Computed values

| compound | symmetry | system | measured | theory | result |
|---|---|---|---|---|---|
| TiS2 | P63mc | - | TiS2 (P-3m1): density 3.28 g/cm³ | HSE06+D3 | lattice constant a 3.389 Å; lattice constant c 11.87 Å; density 3.150 g/cm³; mean distance to the nearest neighbour 2.405 Å; mean spacing of the layers 5.937 Å |
| Ge9Si | Cm | Ga substituting for Ge (site 4 of 9), 1 in 45 | - | r2SCAN | lattice constant a 13.25 Å; lattice constant b 3.993 Å; lattice constant c 9.776 Å; mean distance from the doped site to its 4 nearest neighbours 2.433 Å; change in volume per atom -0.003 % |
| Cd5HgS4Te2 | P1 | - | - | r2SCAN | lattice constant a 4.322 Å; lattice constant b 7.496 Å; lattice constant c 11.41 Å |
| ZrS2 | C2/m | Se-for-S substitution (SeS) (site 2 of 3), doped with 16.7% selenium | - | HSE06 | lattice constant a 18.86 Å; lattice constant b 3.723 Å; lattice constant c 6.041 Å; mean distance from the doped site to its 3 nearest neighbours 2.673 Å; change in volume per atom 1.429 % |
| calcium titanate-type MgAl2O4 | - | W-for-Mg substitution (WMg), 1-in-6 replacement | - | HSE06 | lattice constant a 2.795 Å; lattice constant b 9.194 Å; lattice constant c 9.408 Å; mean distance from the doped site to its 6 nearest neighbours 2.192 Å; change in volume per atom 1.751 % |
| 2H-CuAlO2 | P63/mmc | Li-for-Cu substitution (LiCu), 1-in-8 replacement | - | r2SCAN | lattice constant a 2.850 Å; lattice constant c 11.26 Å; mean distance from the doped site to its 2 nearest neighbours 1.847 Å; change in volume per atom -0.023 % |
| Hf4SnGe | P4/mcc | - | - | r2SCAN | lattice constant a 6.739 Å; lattice constant c 5.452 Å |
| In3Al5N7P | P3m1 | - | - | r2SCAN | lattice constant a 3.286 Å; lattice constant c 22.46 Å |
| CaPdAuAg | I-4m2 | - | - | r2SCAN | lattice constant a 4.231 Å; lattice constant c 8.359 Å |
| In4GeS3 | Pmmn | Sn-for-Ge substitution (SnGe), 1-in-4 replacement | - | r2SCAN | lattice constant a 5.642 Å; lattice constant b 8.739 Å; lattice constant c 8.620 Å; mean distance from the doped site to its 5 nearest neighbours 2.855 Å; change in volume per atom 1.411 % |
| NiAs-type PtSn | - | W-for-Pt substitution (WPt), 1-in-16 replacement | - | r2SCAN | lattice constant a 4.150 Å; lattice constant c 5.475 Å; mean distance from the doped site to its 8 nearest neighbours 2.755 Å; change in volume per atom 0.630 % |
| CuCo3Ni2S8 | R3m | Cd-for-Ni substitution (CdNi) (4-fold site), 1-in-4 replacement | - | PBEsol | lattice constant a 6.666 Å; lattice constant c 16.33 Å; mean distance from the doped site to its 4 nearest neighbours 2.414 Å; change in volume per atom 4.585 % |
| Sr2Pd3P3 | Immm | Ca substituting for Sr (next to 6 P and 8 Pd), 12.5% Ca | - | r2SCAN | lattice constant a 4.187 Å; lattice constant b 4.230 Å; lattice constant c 34.29 Å; mean distance from the doped site to its 14 nearest neighbours 3.212 Å; change in volume per atom -0.791 % |
| In2S2Se | C2/c | Pb substituting for In, 1 in 12 | - | r2SCAN | lattice constant a 11.71 Å; lattice constant b 6.738 Å; lattice constant c 7.291 Å; mean distance from the doped site to its 6 nearest neighbours 2.829 Å; change in volume per atom 1.810 % |
| Zr2V3Cr | R-3m | Nb-for-vanadium substitution (Nb_V), 1-in-12 replacement | - | r2SCAN | lattice constant a 5.354 Å; lattice constant c 11.85 Å; mean distance from the doped site to its 12 nearest neighbours 2.859 Å; change in volume per atom 1.413 % |
| Hf5Ga2N3 | R-3m | - | - | r2SCAN | lattice constant a 3.191 Å; lattice constant c 49.66 Å |
| CsScS2 | R3m | N-for-S substitution (NS) (site 2 of 2), 1-in-14 replacement | - | r2SCAN | lattice constant a 3.839 Å; lattice constant c 24.05 Å; mean distance from the doped site to its 3 nearest neighbours 2.064 Å; change in volume per atom -1.637 % |
| T′-La2CuO4 | - | Cd-for-La substitution (CdLa), 1-in-10 replacement | - | r2SCAN | lattice constant a 3.970 Å; lattice constant c 12.66 Å; mean distance from the doped site to its 4 nearest neighbours 2.264 Å; change in volume per atom -0.797 % |
| TaNb4Ru5 | P4/m | - | - | r2SCAN | lattice constant a 7.206 Å; lattice constant c 3.051 Å; density 11.09 g/cm³; mean distance to the nearest neighbour 2.683 Å; shortest distance between two atoms 2.664 Å |
| ordered Hg0.6Zn0.4Se | Cm | - | - | r2SCAN | lattice constant a 14.00 Å; lattice constant b 4.201 Å; lattice constant c 10.35 Å |
| BaHfP2 | R-3m | - | - | r2SCAN | lattice constant a 3.960 Å; lattice constant c 21.64 Å; density 6.405 g/cm³; mean distance to the nearest neighbour 2.805 Å; shortest distance between two atoms 2.681 Å |
| Ag3CuAl3 | I4mm | Co substituting for Ag (next to 4 Ag, 5 Al and 4 Cu), 1 in 15 | - | r2SCAN | lattice constant a 2.993 Å; lattice constant c 23.81 Å; mean distance from the doped site to its 13 nearest neighbours 2.754 Å; change in volume per atom -1.629 % |
| alpha-Nb2C | Pnma | - | Nb2C (hexagonal): density 7.8 g/cm³ (298 K) | r2SCAN | lattice constant a 10.97 Å; lattice constant b 3.093 Å; lattice constant c 4.977 Å; density 7.780 g/cm³; mean distance to the nearest neighbour 2.180 Å; shortest distance between two atoms 2.180 Å |
| Ta7WC4 | Pm | V substituting for Ta (site 5 of 7), 1 in 14 | - | r2SCAN | lattice constant a 5.351 Å; lattice constant b 3.092 Å; lattice constant c 9.761 Å; mean distance from the doped site to its 3 nearest neighbours 2.090 Å; change in volume per atom -1.180 % |
| Co5Ni3Ag2 | P3m1 | - | - | r2SCAN | lattice constant a 2.571 Å; lattice constant c 21.12 Å |
| BaAu2GaAl | Cmme | - | - | PBEsol | lattice constant a 6.529 Å; lattice constant b 6.535 Å; lattice constant c 10.37 Å |
| Sc3In2Al2N7 | R-3m | - | - | r2SCAN | lattice constant a 3.131 Å; lattice constant c 53.86 Å |
| paramontroseite VO2 | - | - | a = 9.39, b = 2.93, c = 4.89 Å (diffraction, on the paper's own axes) | r2SCAN | lattice constant a 9.288 Å; lattice constant b 2.835 Å; lattice constant c 4.808 Å |
| AgAlSSe | I212121 | Mg substituting for Al, 1 in 8 | - | r2SCAN | lattice constant a 5.763 Å; lattice constant b 5.932 Å; lattice constant c 10.79 Å; mean distance from the doped site to its 4 nearest neighbours 2.478 Å; change in volume per atom 0.991 % |
| La3Li3Bi4 | I-43d | - | - | PBEsol | lattice constant a 10.09 Å; density 8.237 g/cm³; mean distance to the nearest neighbour 2.886 Å; mean distance from Bi to its 3 nearest neighbours 2.800 Å |
| NdIrInGa4 | P4/mmm | - | - | PBEsol | lattice constant a 4.418 Å; lattice constant c 6.826 Å; density 9.098 g/cm³; mean distance to the nearest neighbour 2.707 Å; mean distance from Ga to its 3 nearest neighbours 2.591 Å |
| KBa2O6I | R-3 | Sr-for-K substitution (SrK), 1-in-4 replacement | - | r2SCAN | lattice constant a 6.200 Å; lattice constant c 14.74 Å; mean distance from the doped site to its 6 nearest neighbours 2.427 Å; change in volume per atom 0.505 % |